{"compound": "Fe2TeS6", "space_group": "#136", "system": "at 10 GPa", "method": "r2SCAN meta-GGA", "volume change [%]": -14.10}
{"compound": "C3H12AlN", "space_group": "#160", "method": "HSE06+D3", "calculated band gap [eV]": 6.7}
{"compound": "Ti3Te4", "space_group": "#148", "system": "+2% biaxial strain in the (0001) plane, other dimensions held", "method": "DFT (PBEsol)", "strain energy [meV/atom]": 4.107, "⟨σ_∥⟩ (tension positive) [GPa]": 1.173}
{"compound": "1T-NbS2", "system": "at 1.5 GPa", "method": "rVV10", "volume per atom [Å^3/atom]": 19}
{"compound": "PdSn4", "space_group": "#68", "system": "+2% uniaxial strain along [100]", "method": "r2SCAN meta-GGA", "remark": "doubtful", "DOS within ~0.2 eV of E_F [states/eV per atom]": 0.380}
{"compound": "C5H13N3O3", "space_group": "#2", "system": "-1% biaxial strain in the (001) plane", "method": "PET-OMat-S+D3(BJ) (machine-learned potential)", "volume per atom [Å^3/atom]": 9, "lab value": "unstrained C5H13N3O3 (P-1): volume = 9.02 Å³/atom (120 K, diffraction)"}
{"compound": "CdPbSSe", "space_group": "#160", "method": "DFT (PBEsol)", "volume per atom [Å^3/atom]": 31}
{"compound": "MgHgSe2", "space_group": "#6", "method": "HSE06 hybrid DFT", "calculated band gap [eV]": 1.5}
{"compound": "CaLiAs", "space_group": "#187", "method": "PET-OMAD-S (machine-learned potential)", "remark": "without LO-TO splitting", "highest-frequency Γ mode without LO–TO splitting [cm-1]": 449}
{"compound": "Cd4SnO5", "space_group": "#139", "method": "r2SCAN meta-GGA", "volume per atom [Å^3/atom]": 14}
{"compound": "Ir5Pt", "space_group": "P4/mmm", "method": "MACE-MPA-0 (machine-learned potential)", "bulk modulus B [GPa]": 390}
{"compound": "Al4Ge4Te3S", "space_group": "#6", "system": "on the lattice of Ga4Ge4Te3S", "method": "rev-vdW-DF2", "electron effective mass m* [m0]": 0.11}
{"compound": "IrCo2GeSi2", "space_group": "#38", "method": "HSE06 hybrid DFT", "remark": "doubtful: it relaxed to a cell whose proportions differ from the given one's by over 8%", "enthalpy of formation [eV atom⁻¹]": -0.2}
{"compound": "Be2HgZnTeSe3", "space_group": "#8", "system": "+0.8% biaxial strain in the (001) plane", "method": "r2SCAN meta-GGA", "calculated minimum direct energy gap [eV]": 0.975}
{"compound": "NbNi4", "space_group": "#87", "method": "SevenNet-0 (machine-learned potential)", "frequency of the lowest Γ-point optical mode (negative values denote imaginary frequencies) [cm-1]": 151.1}
{"compound": "Ga2AlP3", "space_group": "#8", "system": "+1% biaxial strain in the (010) plane", "method": "r2SCAN meta-GGA", "calculated minimum direct energy gap [eV]": 1.876}